Q: What does HSE06 give for neutral V(Al) in Al4Ni3Pt in #139 (periodic cell with 32 atoms)?
A: The density of electronic states g(E) within roughly 0.4 eV on either side of the Fermi level is 0.333 states/eV per atom.

Task: estimate the r2SCAN result for neutral V(W) in B2 W0.5Mo0.5 (periodic cell with 32 atoms).
Answer: density of electronic states g(E) within roughly 0.4 eV on either side of the Fermi level 0.521 states/eV per atom

Q: What does r2SCAN give for Sc2Zr6Si in #71?
A: The density of electronic states g(E) within roughly 0.4 eV on either side of the Fermi level is 1.084 states/eV per atom and the Sc8Si–Zr8Si mixing energy (I4/mmm endmembers as reference) is -5.139 meV atom⁻¹.

Task: estimate the vdW-DF3-opt1 result for RuCa2Si2 in #12.
Answer: density of electronic states g(E) within roughly 0.4 eV on either side of the Fermi level 0.531 states/eV per atom

Q: What does r2SCAN+D3(BJ) give for neutral Ge(i) in ordered Ge3.5Si1.5C2 in #8 (periodic cell with 42 atoms)?
A: The density of electronic states g(E) within roughly 0.4 eV on either side of the Fermi level is 0.152 states/eV per atom.

Q: What does LDA give for CoFe6Mn in #139?
A: The density of electronic states g(E) within roughly 0.4 eV on either side of the Fermi level is 1.209 states/eV per atom, the DOS spin polarization near EF is 21.38 % and the largest local magnetic moment (spin contribution) is 2.089 μB.

Q: What does PBEsol give for Co(Ir) (site 1 of 2) in Ir6RuCr in #123 (sublattice concentration 1/24)?
A: The density of electronic states g(E) within roughly 0.4 eV on either side of the Fermi level is 0.977 states/eV per atom, the DOS spin polarization near EF is 3.78 %, the M_tot per cell is 3.632 μB and the largest local magnetic moment (spin contribution) is 1.260 μB.

Q: What does r2SCAN give for neutral V(Zn) in ZnAgPd2 in #225 (periodic cell with 32 atoms)?
A: The density of electronic states g(E) within roughly 0.4 eV on either side of the Fermi level is 0.209 states/eV per atom.

Task: estimate the r2SCAN+rVV10 result for Hf2Mn3Fe in P63/mmc.
Answer: density of electronic states g(E) within roughly 0.4 eV on either side of the Fermi level 0.859 states/eV per atom, DOS spin polarization near EF -38.91 % and largest local magnetic moment (spin contribution) 3.189 μB

Q: What does HSE12 give for Pb(Bi) in BiAg5Mg4 in #123 (sublattice concentration 1/4) (remark: doubtful)?
A: The density of electronic states g(E) within roughly 0.4 eV on either side of the Fermi level is 0.216 states/eV per atom.

Q: What does r2SCAN give for a neutral Al-on-Nb antisite (site 3 of 3) in Nb3CrAl2C2 in P3m1 (32-atom cell)?
A: The density of electronic states g(E) within roughly 0.4 eV on either side of the Fermi level is 0.431 states/eV per atom.

Task: estimate the PBEsol result for ordered Na0.5Li0.5FeP in #99.
Answer: density of electronic states g(E) within roughly 0.4 eV on either side of the Fermi level 0.536 states/eV per atom

Q: What does HSE06 give for neutral H(i) in Zr4ScN in #2 (periodic cell with 36 atoms)?
A: The density of electronic states g(E) within roughly 0.4 eV on either side of the Fermi level is 0.608 states/eV per atom.

Task: estimate the PBEsol result for a neutral V-on-Ni antisite (site 3 of 3) in V3Ni5 in Pbam (32-atom cell).
Answer: density of electronic states g(E) within roughly 0.4 eV on either side of the Fermi level 1.093 states/eV per atom

Task: estimate the optB88-vdW result for Mn substituting for Ni (site 4 of 4) in Pd3Ni4 in R3m (25% Mn).
Answer: density of electronic states g(E) within roughly 0.4 eV on either side of the Fermi level 1.532 states/eV per atom, DOS spin polarization near EF -34.45 %, M_tot per cell 6.001 μB and largest local magnetic moment (spin contribution) 3.167 μB

Task: estimate the OFR2 result for Nb2IrPdSi2 in Pmc21.
Answer: density of electronic states g(E) within roughly 0.4 eV on either side of the Fermi level 0.496 states/eV per atom

Task: estimate the HSE06 result for neutral V(Fe) (site 1 of 5) in PdPt2Fe8Mn in #6 (periodic cell with 24 atoms) (remark: not the ground state).
Answer: density of electronic states g(E) within roughly 0.4 eV on either side of the Fermi level 0.352 states/eV per atom, DOS spin polarization near EF -46.00 %, M_tot per cell 56.61 μB and largest local magnetic moment (spin contribution) 3.945 μB

Task: estimate the r2SCAN result for neutral V(As) in U2AsN2 in #164 (periodic cell with 30 atoms).
Answer: density of electronic states g(E) within roughly 0.4 eV on either side of the Fermi level 0.812 states/eV per atom, DOS spin polarization near EF 96.63 %, M_tot per cell 21 μB and largest local magnetic moment (spin contribution) 1.486 μB

Q: What does PBEsol+SOC give for RbCo2Se2 in I4/mmm?
A: The density of electronic states g(E) within roughly 0.4 eV on either side of the Fermi level is 0.866 states/eV per atom, the largest local magnetic moment (spin contribution) is 0.751 μB and the largest absolute orbital contribution to an atom's magnetic moment is 0.017 μB.
Experiment gives RbCo2Se2 (I4/mmm) an ordered moment of 0.59 μB (single crystal, for Co, SQUID-VSM magnetisation).

Task: estimate the r2SCAN result for neutral V(Ga) in Ga2Ru2YC in #123 (periodic cell with 24 atoms).
Answer: density of electronic states g(E) within roughly 0.4 eV on either side of the Fermi level 0.388 states/eV per atom

Q: What does r2SCAN give for In6AsSb5 in #99?
A: The density of electronic states g(E) within roughly 0.4 eV on either side of the Fermi level is 0.386 states/eV per atom.

Task: estimate the r2SCAN result for AlPt5 in #123.
Answer: density of electronic states g(E) within roughly 0.4 eV on either side of the Fermi level 0.935 states/eV per atom

Q: What does r2SCAN give for CdI2-type hafnium(IV) telluride?
A: The density of electronic states g(E) within roughly 0.4 eV on either side of the Fermi level is 0.192 states/eV per atom.

Task: estimate the PBEsol result for Si(Ga) (next to 7 Ga, 6 Ni and 1 Sc) in Ga7Ni5Sc in #44 (14.3% Si doping) (remark: doubtful: the average over energy may be far from the value at the Fermi level itself, and can even change the other way).
Answer: density of electronic states g(E) within roughly 0.4 eV on either side of the Fermi level 0.463 states/eV per atom